At the r2SCAN level, tetragonal AgO4ScSr2 [#123] shows an atomic volume of 16.8 Å³/atom. According to r2SCANh, tetragonal CaCd11S16Zn4 [#121] has an atomic volume of 24.1 Å³/atom. At the r2SCAN level, Zr3TiTa8N16 [Amm2] (no spin) shows an atomic volume of 11.0 Å³/atom. At the r2SCAN level, hexagonal HfRhSn [#189] shows an atomic volume of 18.6 Å³/atom. At the r2SCAN+rVV10 level, Ta2NiS4 [P-3m1] shows an atomic volume of 16.5 Å³/atom. At the r2SCAN level, orthorhombic Co4Ir3 [#71] shows an atomic volume of 12.5 Å³/atom. According to r2SCAN+rVV10, tetragonal In2S2Te [#109] has an atomic volume of 31.0 Å³/atom. At the r2SCAN+rVV10 level, chalcopyrite ZnSnAs2 [I-42d] shows an atomic volume of 25.0 Å³/atom. In experiments on ZnSnAs2 (I-42d), the volume is 25.04 Å³/atom (diffraction). At the HSE06 level, rhombohedral CrO6Sc3 [#148] shows an atomic volume of 11.3 Å³/atom. At the r2SCAN+rVV10 level, scheelite-type MoO4Sr [#88] shows an atomic volume of 14.4 Å³/atom. Experimentally, it has a volume of 14.59 Å³/atom (diffraction). At the r2SCANh level, orthorhombic AlCu2GaMg28O32 [#65] shows an atomic volume of 9.2 Å³/atom. At the r2SCAN+U level, triclinic Ba7O24U7 [#1] shows an atomic volume of 17.5 Å³/atom. At the r2SCAN level, orthorhombic GaSiTa3 [#65] shows an atomic volume of 16.0 Å³/atom. At the HSE06+D3 level, orthorhombic CuHgInTe3 [#20] shows an atomic volume of 30.4 Å³/atom. At the r2SCAN level, orthorhombic CsCu3Lu2Se5 [#63] shows an atomic volume of 23.1 Å³/atom. Experiment gives it a volume of 23.17 Å³/atom (diffraction). According to r2SCAN, tetragonal BaZn12 [#139] has an atomic volume of 16.7 Å³/atom. At the r2SCAN level, orthorhombic GeLaPd2 [#62] shows an atomic volume of 19.9 Å³/atom. At the r2SCAN+rVV10 level, triclinic As23Cd12Mn [#1] shows an atomic volume of 24.9 Å³/atom. At the r2SCAN level, hexagonal BiSc4Te3 [#194] shows an atomic volume of 26.1 Å³/atom. According to r2SCAN, Y4CoAl12 [Im-3m] (no spin) has an atomic volume of 18.4 Å³/atom. At the r2SCAN level, triclinic GaO6Y3 [#2] (spin polarization neglected) shows an atomic volume of 13.1 Å³/atom. According to HSE06+D3, monoclinic HfS3 [#11] has an atomic volume of 19.6 Å³/atom. According to r2SCAN, tetragonal Bi2O6Ru [#136] has an atomic volume of 13.8 Å³/atom. According to r2SCAN, triclinic Ni5O16P4 [#2] has an atomic volume of 11.3 Å³/atom. According to r2SCAN, tetragonal CdGeIn2N4 [#121] has an atomic volume of 14.3 Å³/atom. At the r2SCAN level, tetragonal Ir2MgO6 [#136] shows an atomic volume of 10.5 Å³/atom. According to r2SCAN+rVV10, hexagonal Se3SrTa [#194] has an atomic volume of 25.1 Å³/atom. According to r2SCAN+rVV10, rock salt LaSb has an atomic volume of 34.8 Å³/atom. Measurements on it find a volume of 34.17 Å³/atom (diffraction). According to r2SCAN, rhombohedral B2CaO6Zr [#148] has an atomic volume of 11.3 Å³/atom. At the r2SCAN+rVV10 level, orthorhombic NaCN2H [#57] shows an atomic volume of 11.2 Å³/atom. As measured, it has a volume of 11.86 Å³/atom (diffraction). At the r2SCAN level, ilmenite O3SnZn shows an atomic volume of 11.4 Å³/atom. According to r2SCAN, Nb15CdB16 [Cmm2] has an atomic volume of 11.5 Å³/atom.